Simulation summary

| Crystal | Space group | Case | Theory | Remark | Atomic volume [A^3/atom] | experiment |
|---|---|---|---|---|---|---|
| rhombohedral MoMn2N | R3m | (11-20) biaxial strain, ε = -1% | GGA-PBEsol | - | 10.3 | - |
| orthorhombic Fe2MnGe3 | Cmmm | - | HSE06 | doubtful | 16.2 | - |
| tetragonal NiPd4Ru4 | I4/mmm | - | GGA-PBEsol | - | 13.6 | - |
| rhombohedral WCdZnCaO6 | R3 | - | LDA | - | 12.0 | - |
| HfTi2VO8 | C222 | - | PET-OMat-S (machine-learned potential) | - | 12.3 | - |
| NiMo5 | Cmmm | - | SevenNet-l3i5 (machine-learned potential) | - | 15.2 | - |
| In4N2AsSb | P3m1 | - | MACE-MPA-0 (machine-learned potential) | - | 23.5 | - |
| Nb3Ru4In | R-3m | +1.5% biaxial strain in the (0001) plane | HSE06 | - | 15.9 | - |
| tetragonal BiGd2O2 | I4/mmm | (001) biaxial strain, ε = +2% | HSE12s | - | 21.5 | - |
| orthorhombic W2ZrC3 | Immm | - | r²SCAN | - | 11.1 | - |
| trigonal PdRbCsSi2 | P3m1 | - | PET-OMat-S (machine-learned potential) | - | 43.8 | - |
| tetragonal BiZnSrF | P4/nmm | (001) biaxial strain, ε = +1% | HSE06 | - | 23.3 | - |
| CO2 | R-3c | at 0.5 GPa | r2SCAN+D3(BJ) | - | 13.3 | CO2 (Pa-3) at ambient pressure: volume 14.82 Å³/atom (150 K, diffraction) |
| tetragonal CoMnGe | I4mm | - | GGA-PBEsol | - | 11.6 | - |
| Mg2RuH6 | Fm-3m | -2% uniaxial strain along [111] | MACE-MPA-0 (machine-learned potential) | - | 8.1 | - |
| rhombohedral VAg3S3Te | R3m | - | GGA-PBEsol | - | 26.0 | - |